TaC (tantalum monocarbide) (No. 194) by DFT (r2SCAN) -> shear modulus 147 GPa, Young's modulus 384 GPa; vs experiment: TaC (B1, Fm-3m): shear modulus 220 GPa (300 K); TaC (Fm-3m): Young's modulus 560 GPa
Pt2Pb3 (P63/mmc) by DFT (r2SCAN) -> shear modulus 24 GPa, Young's modulus 67 GPa
Al3 Pt6 Si1 (No. 31), ISPIN = 1 by DFT (PBE) -> shear modulus 45 GPa, Young's modulus 123 GPa
RbPt4Ge2 (R-3m) by DFT (r2SCAN) -> shear modulus 27 GPa, Young's modulus 72 GPa
OsB2 (osmium diboride) (No. 166) by DFT (r2SCAN) -> shear modulus 224 GPa, Young's modulus 550 GPa; vs experiment: OsB2 (Pmmn): Young's modulus 410 GPa (polycrystal, nanoindentation)
tetragonal CsAuI3 perovskite by r²SCAN+rVV10 -> shear modulus 7 GPa, Young's modulus 19 GPa
CaAgBi (Pnma) by r²SCAN+rVV10 -> shear modulus 25 GPa, Young's modulus 64.7 GPa
I2 Li5 N1 (No. 71) by r²SCAN+rVV10 -> shear modulus 15 GPa, Young's modulus 38 GPa